Calculated properties

When TlMg2 (space group P-62m) is calculated with linear response in PBEsol, the electron-phonon interaction constant λ is 0.52. We ran r2SCANh on Sn2AgSe2I (space group R3m) and found that its average volume per atom is 31.1 Å3/atom. We ran GGA-PBE on Al2YbCa2H2 (space group I4/mmm) and found that its theoretical VBM–CBM gap is 0.00 eV. We ran HSE06 on CsSb4F13 (space group C2) and found that its theoretical direct gap Eg^dir is 6.32 eV. When PdIBr (space group Pc) is calculated with r2SCAN+rVV10, the effective electron mass mn* in the direction of lowest mass is 0.37 mₑ, the heaviest principal electron mass is 0.78 mₑ, the electron density-of-states effective mass is 0.79 mₑ, the energy separation to the next conduction band at the CBM is 0.52 eV, the smallest splitting between the lowest and next conduction bands near the conduction band minimum is 0.16 eV and the effective hole mass mh* along the direction of smallest mass is 0.77 mₑ. When hexagonal LiI is calculated with r2SCAN, static, by perturbation theory, the static second-harmonic d coefficient for like polarizations in the most favorable direction is 0.16 pm/V and the powder d_eff in the static limit is 0.13 pm/V. We ran r2SCAN, from the optical spectrum on CuAu-type BiNa and found that its free-carrier plasma energy is 7.54 eV. We ran r²SCAN on ZnLiSb (space group F-43m) and found that its ΔEf is -0.45 eV atom⁻¹. When Al5Pd4Si3 (space group P-43m) is calculated with GGA-PBEsol, the density ρ is 5.49 g/cm3 and the N(EF) is 0.34 per eV per atom. When FeSc2Te2 (space group I-42d) is calculated with r²SCAN, the net magnetic moment μ is 0.00 Bohr magnetons per atom. In the lab, PbSr3O (Pm-3m) shows a volume of 27.32 Å³/atom (diffraction). When antiperovskite PbSr3O (space group Pm-3m) is calculated with r2SCAN+rVV10, the average volume per atom is 27.2 Å3/atom. When Au2ThSi2 (space group I4/mmm) is calculated with r²SCAN, the average volume per atom is 19.1 Å3/atom. When Cs2TeSe2 (space group Cmc21) is calculated with r2SCAN+rVV10, the decomposition energy ΔEd (compound minus competing phases) is -58 meV atom⁻¹. When Li2MgZrS4 (space group C2/m) is calculated with r²SCAN, the r2SCAN high-frequency relative permittivity is 6.51. When AlTh2 (space group I4/mcm) is calculated with r²SCAN, the spin polarization of the current (negative for minority spin) is 0.0 %. We ran r²SCAN on InCdMg (space group Imm2) and found that its density ρ is 6.14 g/cm3, its atomization energy per atom is 1.79 eV atom⁻¹ and its N(EF) is 0.34 per eV per atom. We ran r²SCAN on PdSbAs (space group P213) and found that its solar absorptance of a flat surface is 41 %, its Q_LSP (−ε′/ε″) at 800 nm is 0.00, its R at 800 nm is 60 %, its T_vis (daylight, 10 nm thick film) is 13 % and its difference in reflectivity between polarization directions at a wavelength of 800 nm is 0 points. We ran r2SCAN, for the best-conducting or the mean polarisation on Au3Li3GeSb2 (space group Imm2) and found that its lowest plasmon energy (best-conducting or mean polarization) is 2.85 eV. We ran r²SCAN on Pd2KO3 (space group R-3m) and found that its density ρ is 5.00 g/cm3, its decomposition energy ΔEd (compound minus competing phases) is -48 meV atom⁻¹ and its atomization energy per atom is 3.85 eV atom⁻¹. We ran r²SCAN on Tl3Ba (space group Cmcm) and found that its average volume per atom is 33.0 Å3/atom. We ran r²SCAN on Cd2PbP2 (space group P-3m1) and found that its average volume per atom is 23.6 Å3/atom. When Na2SnF6 (space group I4/m) is calculated with r2SCAN+rVV10, the theoretical VBM–CBM gap is 6.46 eV. Experiment gives PbF2 (Fm-3m) a band gap of 5.0 eV (cubic). When PbF2 (space group Fm-3m) (start: r²SCAN) is calculated with G0W0@r2SCAN, the minimum direct band gap Eg (G0W0 on r2SCAN) is 7.29 eV and the difference between the direct and fundamental band gaps (G0W0 from r2SCAN) is 0.16 eV. When CsCl-type MgHo is calculated with GGA-PBEsol, the αK_T (PBEsol, 300 K) is 1.95 MPa/K and the absolute value of the thermal pressure coefficient at room temperature (PBEsol) is 1.95 MPa/K. We ran r²SCAN on Al2TcLi (space group Fm-3m) and found that its density ρ is 4.77 g/cm3, its decomposition energy ΔEd (compound minus competing phases) is 116 meV atom⁻¹, its atomization energy per atom is 4.03 eV atom⁻¹ and its N(EF) is 0.37 per eV per atom. When PdLaGe3 (space group I4mm) is calculated with r²SCAN, the density ρ is 7.58 g/cm3, the decomposition energy ΔEd (compound minus competing phases) is 2 meV atom⁻¹, the atomization energy per atom is 4.64 eV atom⁻¹ and the N(EF) is 0.23 per eV per atom. We ran r2SCAN+rVV10 on LuTlS2 (space group R-3m) and found that its average volume per atom is 24.6 Å3/atom. When K2SeS4 (space group C2/m) is calculated with r2SCAN+rVV10, the min. optical phonon freq. (Γ point) is 68 cm^-1 and the wavenumber of the highest vibrational mode at the Brillouin zone center with TO–LO splitting is 490 cm^-1. When CsYTe2O6 (space group P21/c) is calculated with r²SCAN, the ΔEf is -2.02 eV atom⁻¹. We ran r²SCAN on W3Nb (space group Fm-3m) and found that its net magnetic moment μ is 0.00 Bohr magnetons per atom. When PbAgF3 (space group R3c) is calculated with r²SCAN, the ΔEf is -1.97 eV atom⁻¹. When Au2K4O (space group I4/mmm) is calculated with HSE06, the theoretical direct gap Eg^dir is 1.64 eV.